* cubic Fe3Ni in Pm-3n: PBEsol (remark: doubtful) density of states within about 0.2 eV of the Fermi energy 1.082 states/eV per atom, spin polarization around the Fermi energy -57.45 %
* orthorhombic PbV3 in Cmcm: HISS+SOC mean atomic volume 15.7 Å3/atom; vs observed: PbV3 (Pm-3n): volume 15.04 Å³/atom (diffraction)